According to r2SCAN, In3GaAsPSb2 (space group #8) (-0.5% (001) biaxial strain) has a unit-cell parameter a of 14.37 Å, a cell parameter along the b axis of 4.342 Å, a lattice parameter c of 7.610 Å, a mass density of 5.417 g/cc, an average nearest-neighbor distance of 2.560 Å and a min. In–1NN distance of 2.615 Å.
Measurements on unstrained Cu2CdGeTe4 (stannite, I-42m) find a = 6.121, c = 11.913 Å (300 K). Measurements on unstrained Cu2CdGeTe4 (tetragonal, I-42m) find a density of 6.05 g/cm³. At the r2SCAN level, stannite-type Cu2CdGeTe4 (+0.8% uniaxial strain parallel to [001]) shows a unit-cell parameter a of 6.164 Å, a lattice parameter c of 12.09 Å, a mass density of 5.945 g/cc, an average nearest-neighbor distance of 2.615 Å, a min. Cu–1NN distance of 2.573 Å and a longest Cu–neighbour distance in the first coordination sphere of 2.573 Å.
According to PBEsol, ScBiO3 (space group Cc) (+3% biaxial strain in the (100) plane) has a unit-cell parameter a of 9.722 Å, a cell parameter along the b axis of 5.955 Å, a lattice parameter c of 10.31 Å, a mass density of 7.137 g/cc, an average nearest-neighbor distance of 2.117 Å and a min. Bi–1NN distance of 2.197 Å.
In experiments on unstrained Sb2Se2Te (tetradymite type, R-3m), a = 4.105 Å. According to r2SCAN+D3(BJ), Sb2Se2Te (space group #166) (-3% uniaxial strain parallel to [11-20]) has a unit-cell parameter a of 4.108 Å, a lattice parameter c of 29.83 Å, a mass density of 6.168 g/cc, an average nearest-neighbor distance of 2.851 Å, a min. Sb–1NN distance of 2.782 Å and a longest Sb–neighbour distance in the first coordination sphere of 3.138 Å.
According to r2SCAN, Cd2HgSe3 (space group #9) has a unit-cell parameter a of 7.531 Å, a cell parameter along the b axis of 13.04 Å, a lattice parameter c of 7.537 Å, a mass density of 6.305 g/cc, an average nearest-neighbor distance of 2.658 Å and a conventional-cell β of 109.5 degrees.
In experiments on unstrained CrSi2 (C40, P6222), the density is 4.91 g/cm³. According to HSE06, CrSi2 (space group Fddd) (+2% biaxial strain in the (001) plane) has a unit-cell parameter a of 4.411 Å, a cell parameter along the b axis of 7.687 Å, a lattice parameter c of 8.256 Å, a mass density of 5.133 g/cc, an average nearest-neighbor distance of 2.423 Å and a min. Si–1NN distance of 2.423 Å.
According to HSE06, HgZn3SSe3 (space group #8) has a unit-cell parameter a of 13.48 Å, a cell parameter along the b axis of 4.049 Å, a lattice parameter c of 7.063 Å, a mass density of 5.823 g/cc, an average nearest-neighbor distance of 2.439 Å and a conventional-cell β of 100.0 degrees.
At the r2SCAN+D3(BJ) level, HfSnS4 (space group #156) (+0.75% (0001) biaxial strain) shows a unit-cell parameter a of 3.666 Å, a lattice parameter c of 11.84 Å, a mass density of 5.127 g/cc, an average nearest-neighbor distance of 2.557 Å, a min. S–1NN distance of 2.544 Å and a longest S–neighbour distance in the first coordination sphere of 2.571 Å.
When unstrained HfSiO4 (hafnon, zircon type, I41/amd) is measured, a = 6.58, c = 5.98 Å (X-ray diffraction) and the density is 7 g/cm³. According to HSE06, zircon-type HfSiO4 (+2% (110) biaxial strain) has a unit-cell parameter a of 6.583 Å, a lattice parameter c of 6.079 Å, a mass density of 6.829 g/cc, an average nearest-neighbor distance of 1.713 Å, a min. O–1NN distance of 1.631 Å and a longest O–neighbour distance in the first coordination sphere of 1.631 Å.
According to r2SCAN, MgAg2SnS4 (space group #82) has a unit-cell parameter a of 5.833 Å, a lattice parameter c of 11.21 Å, a mass density of 4.242 g/cc and an average nearest-neighbor distance of 2.454 Å.
In the lab, KLaTe2 (R-3m) shows a = 4.66, c = 24.41 Å. According to PBEsol, KLaTe2 (space group #166) has a unit-cell parameter a of 4.645 Å, a lattice parameter c of 24.20 Å, a mass density of 4.774 g/cc and an average nearest-neighbor distance of 3.284 Å.
According to r2SCAN, SrBi2ZrO6 (space group #146) (4 GPa) has a unit-cell parameter a of 5.982 Å, a lattice parameter c of 14.59 Å, a mass density of 7.636 g/cc, an average nearest-neighbor distance of 2.175 Å, a min. O–1NN distance of 2.050 Å and a longest O–neighbour distance in the first coordination sphere of 2.389 Å.
At the PBEsol level, YAuF6 (space group R-3) (remark: doubtful) shows a unit-cell parameter a of 5.872 Å and a lattice parameter c of 14.75 Å.
According to r2SCAN, In2AlGaAs2Sb2 (space group #6) (+1.5% (001) biaxial strain) has a unit-cell parameter a of 6.206 Å, a cell parameter along the b axis of 4.387 Å, a lattice parameter c of 8.598 Å, a mass density of 5.105 g/cc, an average nearest-neighbor distance of 2.593 Å and a min. In–1NN distance of 2.673 Å.
At the HSE06 level, ScInW2N6 (space group #6) (-1% (100) biaxial strain) shows a unit-cell parameter a of 5.378 Å, a cell parameter along the b axis of 3.459 Å, a lattice parameter c of 7.862 Å, a mass density of 7.263 g/cc, an average nearest-neighbor distance of 1.904 Å and a min. In–1NN distance of 2.129 Å.
According to r2SCAN, Rh2In2Sn (space group #164) has a unit-cell parameter a of 4.459 Å, a lattice parameter c of 5.551 Å, a mass density of 9.628 g/cc, an average nearest-neighbor distance of 2.718 Å, a min. Rh–1NN distance of 2.695 Å and a longest Rh–neighbour distance in the first coordination sphere of 3.030 Å.